DFT results

GGA-PBEsol run on NbTi2W3N6 (P3m1), at 2.5 GPa finished: volume = 9.8 Å³ per atom
GGA-PBEsol run on NaAsTe2 (P4/mbm) finished: volume = 26.2 Å³ per atom
r²SCAN run on Sr2HfTiO6 (Amm2), +1.5% biaxial strain in the (100) plane finished: volume = 13.4 Å³ per atom
PBE+D3(BJ)+SOC run on MoReS2Se2 (P-6m2), +1% uniaxial strain along [1-100] finished: volume = 18.1 Å³ per atom
GFN1-xTB (tight binding) run on CoSi2 (cobalt disilicide) (I4/mmm) finished: volume = 12.9 Å³ per atom; vs experiment: CoSi2 (Fm-3m): volume 12.87 Å³/atom (diffraction)
GGA-PBEsol run on Sn3C2Ge (P3m1), at 6 GPa finished: volume = 18.2 Å³ per atom
PET-OMAD-S (machine-learned potential) run on GaAlN2 (R-3m), at 12 GPa finished: volume = 8.5 Å³ per atom
GGA-PBEsol run on SiC (carborundum) (P-6m2) finished: volume = 9.0 Å³ per atom; vs experiment: SiC (R3m): volume 10.33 Å³/atom (diffraction)
SevenNet-0 (machine-learned potential) run on NaCl-type indium monoantimonide finished: volume = 28.9 Å³ per atom; vs experiment: InSb (F-43m): volume 33.85 Å³/atom (diffraction)
rev-vdW-DF2 run on PbTaCSn (P3m1) finished: volume = 21.2 Å³ per atom
GGA-PBEsol run on K3Ta2NbO9 (P4/mmm) finished: volume = 12.7 Å³ per atom
r2SCAN+rVV10 run on SnGeO3 (R32) finished: volume = 12.3 Å³ per atom
SevenNet-0 (machine-learned potential) run on K4LiF5 (R-3m) finished: volume = 17.3 Å³ per atom
AM05 run on layered lithium cobalt dioxide finished: volume = 7.9 Å³ per atom; vs experiment: volume 8.04 Å³/atom (298 K, diffraction)
PET-OMAD-S (machine-learned potential) run on HfSe2 (P21/c), -2% biaxial strain in the (100) plane finished: volume = 21.6 Å³ per atom
MACE-MPA-0 (machine-learned potential) run on CsAgO (I4/mmm), started as I4/m finished: volume = 28.2 Å³ per atom; vs experiment: volume 26.96 Å³/atom (diffraction)
PBE+D3(BJ) run on In2TeSe (Cm), Cm order with 56% unlike pairs finished: volume = 32.3 Å³ per atom
CHGNet 0.3.0 (machine-learned potential) run on SnSi3Ge4 (Amm2), -2% biaxial strain in the (001) plane finished: volume = 23.6 Å³ per atom
GGA-PBE run on In2PAs (P3m1) finished: volume = 28.0 Å³ per atom
r²SCAN run on B20 iron monosilicide, at 16 GPa finished: volume = 10.2 Å³ per atom
DFT-LDA run on LaAl2 (lanthanum dialuminide) (P6/mmm) finished: volume = 23.0 Å³ per atom
PET-OMat-S (machine-learned potential) run on HfZrSi8C10 (Cm) finished: volume = 11.5 Å³ per atom
MACE-MPA-0 (machine-learned potential) run on Li2MnMo3O8 (P63mc) (remark: doubtful: it relaxed to a cell whose proportions differ from the given one's by over 8%) finished: volume = 12.5 Å³ per atom
PET-OMat-S (machine-learned potential) run on Rb5CuSe3 (P-62m), +3% biaxial strain in the (11-20) plane finished: volume = 42.5 Å³ per atom
GGA-PBEsol run on L10 NiFe (P4/mmm), started as P4/mmm finished: volume = 10.8 Å³ per atom; vs experiment: volume 11.49 Å³/atom (diffraction)
GGA-PBEsol run on rutile-type ruthenia, at 3 GPa finished: volume = 10.2 Å³ per atom; vs experiment: RuO2 (P42/mnm) at ambient pressure: volume 10.46 Å³/atom (diffraction)
GGA-PBE run on BaSnCO (P3m1) finished: volume = 22.0 Å³ per atom
GGA-PBEsol run on In5P3As2 (R3m) finished: volume = 26.5 Å³ per atom
MACE-MPA-0 (machine-learned potential) run on rutile-type manganous fluoride, +3.6% biaxial strain in the (001) plane (remark: not the ground state) finished: volume = 14.6 Å³ per atom; vs experiment: unstrained MnF2 (P42/mnm): volume 13.10 Å³/atom (diffraction)
PBE+D3(BJ) run on YAlB2N4 (P3m1) finished: volume = 9.5 Å³ per atom
PET-OMAD-S (machine-learned potential) run on CdHgTe2 (P-6m2), at 1 GPa finished: volume = 32.1 Å³ per atom
GGA-PBE run on Sn3Ge7C2 (Cm) finished: volume = 22.1 Å³ per atom